Compound & Space group & Theory & Mean atomic volume [Å3/atom] & observed \\
\hline
monoclinic Br5 Na3 Tl2 & C2/m, No. 12 & HSE06 & 32.1 & - \\
monoclinic zinc molybdate & - & PBEsol & 10.8 & ZnMoO4 (P-1): volume = 14.27 Å³/atom (diffraction) \\